GGA-PBE predicts that a neutral vacancy on the Sb sublattice (V(Sb)) in ordered Ga0.5Al0.5P0.5Sb0.5 (space group R3m, No. 160) (28-site supercell, all Δμ = 0 relative to the elemental phases) has an E_f of 2.1 eV.

RPBE predicts that a Ga atom occupying an Al lattice site (Ga(Al)) in ZnAl2 (space group P-3m1, No. 164) (25% gallium-substituted, -3% equibiaxial strain in (0001) ∥ cubic {111}) has a N(E) within ~0.4 eV of EF of 0.356 states/eV per atom.

HSE gives In4Ga2P3As3 (space group P1) a calculated maximum bandgap in the neighbourhood of the Fermi energy of 0.579 eV and a calculated energy gap between occupied and unoccupied states of 0.579 eV.

rSCAN gives CdCl2 (space group Pnnm, No. 58) a calculated minimum vertical band gap of 3.356 eV. In the lab, CdCl2 (R-3m) shows a band gap of 6.4 eV (single crystal, near-normal-incidence reflectance).